Crystal, Space group, Case, Method, Volume [Å³/atom], measured
orthorhombic BaCu2O3, Cmmm, (001) plane strained biaxially by +1%, SevenNet-0 (machine-learned potential), 15.6, -
monoclinic Ga2Al4N3P3, Cm, (100) plane strained biaxially by +2%, PET-OMAD-S (machine-learned potential), 15.4, -
Ir3AgCu2, P3m1, -0.5% biaxial strain in the (10-10) plane, PBEsol, 13.6, -
A15 V3Ir, Pm-3n, -, LDA, 12.9, volume = 13.70 Å³/atom (diffraction)
orthorhombic VMoNi4, Pmmn, -, PBEsol, 11.4, -
C6H11NO2, P-1, +1% uniaxial strain along [010], rVV10, 7.7, "unstrained C6H11NO2 (P-1): volume = 8.07 Å³/atom (293 K, diffraction)"
TaFe2B, Cmcm, -, MACE-MPA-0 (machine-learned potential), 11.1, -
C4H10Cl2N10Zn, C2/c, +1.2% biaxial strain in the (001) plane, rVV10, 11.0, "unstrained C4H10Cl2N10Zn (C2/c): volume = 11.06 Å³/atom (120 K, diffraction)"